Task: estimate the DFT (PBEsol) result for CdS (P63/mmc).
Answer: average volume per atom 20 Å^3/atom
When CdS (F-43m) is measured, the volume is 24.81 Å³/atom (diffraction).

Task: estimate the PBE+D3(BJ) result for WSTe (R3m, no. 160).
Answer: length of lattice vector a 3.327 Å, cell length c 19.31 Å, ρ<sub>calc</sub> 9.247 g cm⁻³ and average nearest-neighbor distance ⟨d<sub>NN</sub>⟩ 2.523 Å

Q: What does DFT (r2SCAN) give for Ti<sub>2</sub>HF (P-4m2, no. 115) (remark: doubtful: it includes the strain energy of another functional's geometry)?
A: The formation energy per atom is -1.2 eV atom⁻¹.

Task: estimate the DFT (PBEsol) result for a two-dimensional (2D) nanosheet of ordered MoS<sub>1.5</sub>Se<sub>0.5</sub> (+1.5% uniaxial strain along a shortest lattice vector, other dimensions held) (remark: doubtful).
Answer: reciprocal of the direction-averaged inverse hole effective mass 0.584 mₑ

Task: estimate the SCAN result for ordered Sn<sub>0.3</sub>Ge<sub>0.3</sub>Si<sub>0.4</sub> (Imm2, no. 44).
Answer: DOS near E<sub>F</sub> (about ±0.2 eV) 0.062 states/eV per atom

Q: What does Tersoff (force field) give for ordered Ge<sub>0.625</sub>Si<sub>0.375</sub> (Cm, no. 8) (+4.5% uniaxial strain along [100], other dimensions held)?
A: The E(ε) − E(0) is 22.19 meV atom⁻¹ and the stress along the uniaxial loading direction (positive for tension) is 7.069 GPa.

Q: What does LAK give for V<sub>2</sub>WP<sub>3</sub> (P-62c, no. 190)?
A: The DOS near E<sub>F</sub> (about ±0.4 eV) is 0.451 states/eV per atom.

Q: What does optB88-vdW give for MgAg<sub>2</sub> (C2/m, no. 12)?
A: The calculated band gap is 0.0 eV.